HfZrO$_4$ (Pc) by DFT-PBE -> calculated band gap 3.8 eV
2H-WS$_2$, atomically thin sheet, 2 layers by HSE06@PBE -> calculated band gap 2.0 eV [measured: WS2 (monolayer, P63/mmc): optical gap 2.03 eV (monolayer, 8 K, photoluminescence microscopy)]
Ba2SrSi6 (C2/m), (010) surface, 8.0 Å film by r2SCAN+D4+SOC -> calculated band gap 0.0 eV
GaAlNP(11$\bar{2}$0) slab (P3m1), 3.5 Å film by DFT-HSE06 -> calculated band gap 3.5 eV
zinc-blende MgSe by DFT-r2SCAN -> calculated band gap 3.3 eV [measured: band gap 4.0 eV (zincblende)]
TaNbO$_5$ (C2/m) by PBE0+D3(BJ)-ATM -> calculated band gap 4.0 eV
ScIn2AlN4, (010) film, about 8 Å thick (on the ordered crystal's own axes), with Sb for the outermost N by DFT-PBE -> calculated band gap 0.9 eV
β-AlH$_3$ by HSE06@PBE -> calculated band gap 4.2 eV [measured: AlH3 (R-3c): optical gap 3.72 eV (powder, UV-vis diffuse reflectance absorption edge)]
In$_2$GaP$_3$(100) slab (I$\bar{4}$m2), 6.1 Å film by DFT-PBEsol -> calculated band gap 0.3 eV
PbZnS$_2$(010) slab (Cm), 7.5 Å film by HSE06@PBE (remark: doubtful: the cells may differ in a second way, such as a distortion that only some of them made, so their differences needn't come from the stated change) -> calculated band gap 2.8 eV
MgCd$_2$Te$_3$ (I$\bar{4}$m2) by DFT-PBEsol -> calculated band gap 1.2 eV
CdHgSSe(11$\bar{2}$0) slab (R3m), 8.6 Å film by DFT-HSE06 -> calculated band gap 1.8 eV
MgAl2N2 (R-3m), (11-20) surface, 7.6 Å film by DFT-HSE06 -> calculated band gap 1.2 eV
Au3Cu, (111) film, about 9 Å thick, with Mg for the outermost Au by optB86b-vdW -> calculated band gap 0.0 eV
TiO$_2$(001) slab (Pnma), 18.0 Å film by DFT-PBEsol -> calculated band gap 2.7 eV [measured: bulk TiO2 (anatase, I41/amd): band gap 3.2 eV (bulk value)]
CuInAl (Fmmm) by DFT-PBEsol -> calculated band gap 0.0 eV
Ta$_2$N(110) slab (I4$_1$/amd), 7.7 Å film by DFT-PBEsol -> calculated band gap 0.0 eV [measured: bulk Ta2N (phase not stated): band gap 0 eV (metallic, no gap)]
Bi4Se3Te3 (P2/m) by DFT-HSE06 -> calculated band gap 0.5 eV
Zr$_2$O$_2$STe(100) slab (P2$_1$), 5.8 Å film by DFT-PBE -> calculated band gap 1.0 eV
CaBaS$_2$(11$\bar{2}$0) slab (R$\bar{3}$m), 6.3 Å film by DFT-PBEsol -> calculated band gap 1.4 eV
KRbLa$_2$Sn$_4$O$_{12}$ (I4/mmm) by BLYP -> calculated band gap 1.1 eV
In2BrI (Amm2) by DFT-PBE -> calculated band gap 0.7 eV
B2 NiAl(110) slab (Pm$\bar{3}$m), 8.2 Å film by PW91 -> calculated band gap 0.0 eV [measured: bulk NiAl (CsCl structure, Pm-3m): band gap 0 eV (metallic, no gap)]
Sn$_3$SiGe$_2$C$_6$ (Cm) by DFT-PBE -> calculated band gap 1.2 eV